crystal & symmetry & system & theory & remark & result & measured \\
\hline
FeTaTe3 & P21/m, No. 11 & - & r2SCAN+rVV10 & - & cell volume per atom 26.8 Å^3/atom & FeTaTe3 (P21): volume = 25.28 Å³/atom (diffraction) \\
PrNiSi2 & Cmcm, No. 63 & - & PBE & - & rigidity modulus 67 GPa; modulus of elasticity 168 GPa & - \\
Ca2TeI2 & P-3m1, No. 164 & - & HSE06 & - & theoretical direct gap Eg^dir 4.12 eV & - \\
TiNF (titanium nitride fluoride) & Pmmn, No. 59 & - & r2SCAN+rVV10 & - & rigidity modulus 59 GPa; modulus of elasticity 144 GPa & - \\
K2FeIO6 & Fm-3m, No. 225 & - & r2SCAN+rVV10 & - & magnetic moment per atom 0.00 Bohr magnetons per atom & - \\
Tm3TiBi5 & P63/mcm, No. 193 & - & r2SCAN+rVV10 & 4f moments left out & magnetic moment per atom 0.00 Bohr magnetons per atom & - \\
Si2O3(SO4) & C2 & - & r2SCAN0 & - & cell volume per atom 12.9 Å^3/atom & - \\
Ca3Al2P4 & C2/c, No. 15 & - & r2SCAN & - & cell volume per atom 22.3 Å^3/atom & - \\
LaB2 & P6/mmm, No. 191 & - & r2SCAN & - & D_calc 6.42 g/cc; ΔE vs. competing phases 258 meV per atom; energy of cohesion 5.70 eV atom⁻¹; total DOS at the Fermi energy 0.59 per eV per atom & - \\
TlMoF4 & C2/c, No. 15 & - & r2SCAN+U & - & magnetic moment per atom 0.00 Bohr magnetons per atom & - \\
Sr3TiIrO7 & I4mm & - & r2SCAN & - & cell volume per atom 13.1 Å^3/atom & - \\
Lu2HfO4S & R-3m, No. 166 & - & PBE & - & D_calc 9.35 g/cc; ΔE vs. competing phases 51 meV per atom; energy of cohesion 6.98 eV atom⁻¹ & - \\
RbScSe2 & P63/mmc, No. 194 & - & r2SCAN+rVV10 & - & formation enthalpy -1.87 eV atom⁻¹ & - \\
Ag3AlO4 & P-43n & - & r2SCAN & - & formation enthalpy -1.04 eV atom⁻¹ & - \\
Si3H2(NH2)NCl6 & P1, No. 1 & - & r2SCAN+D4 & - & cell volume per atom 20.0 Å^3/atom & - \\
KTlF4 & P21/m & - & r2SCAN & - & D_calc 6.39 g/cc; ΔE vs. competing phases 53 meV per atom; energy of cohesion 3.44 eV atom⁻¹ & KTlF4 (P31): density = 5.65 g/cm³ (measured density) \\
Li2B4O7 (dilithium tetraborate) & Pmn21, No. 31 & - & r2SCAN & - & cell volume per atom 8.0 Å^3/atom & Li2B4O7 (I41cd): volume = 8.89 Å³/atom (diffraction) \\
NiRh2S4 & Fd-3m & - & r2SCAN & - & magnetic moment per atom 0.00 Bohr magnetons per atom & - \\
BaAgBS3 & P-6, No. 174 & - & r2SCAN & - & magnetic moment per atom 0.00 Bohr magnetons per atom & - \\
RaCl2 (radium chloride) & P4/nmm, No. 129 & - & rev-vdW-DF2 & - & theoretical band gap 4.17 eV & - \\
BePO3F & P1, No. 1 & - & DD-r2SCANH & - & theoretical band gap 12.21 eV & - \\
Mg2CrRuO6 & R3, No. 146 & - & r2SCAN & - & cell volume per atom 10.2 Å^3/atom & - \\
Tl2CuMnCl6 & Cmmm, No. 65 & - & r2SCAN+U+rVV10 & - & magnetic moment per atom 0.40 Bohr magnetons per atom & - \\
Mn4Fe6O13 & I-43m, No. 217 & - & r2SCAN+U & - & formation enthalpy -1.71 eV atom⁻¹ & - \\
KLaTi2O6 & I-42m & - & HSE06 & - & theoretical direct gap Eg^dir 3.43 eV & - \\
ZnNiGe2O6 & C2/c, No. 15 & - & r2SCAN+U & - & magnetic moment per atom 0.00 Bohr magnetons per atom & - \\
CsAuO & Cmcm, No. 63 & - & HSE06 & - & theoretical direct gap Eg^dir 2.71 eV & - \\
Be(OH)2 (beryllium hydroxide) & C2, No. 5 & start: r²SCAN & G₀W₀@r2SCAN & - & smallest vertical quasi-particle gap at the G₀W₀ level with an r²SCAN reference 9.06 eV; minimum direct gap minus fundamental gap from G0W0 on top of r2SCAN 0.00 eV & - \\
Er2NiSb2 & P4/nmm & - & r2SCAN & the crystal is unstable & negative of the reaction energy for O2 uptake 10.37 eV per molecule & - \\
Ti2ReIr & Fm-3m, No. 225 & - & r2SCAN & - & formation enthalpy -0.84 eV atom⁻¹ & - \\
SnTcO4 & I41md, No. 109 & - & r2SCAN & - & formation enthalpy -1.75 eV atom⁻¹ & - \\
NaLiMg3Sn2 & C2/m, No. 12 & - & r2SCAN & - & theoretical band gap 0.00 eV & - \\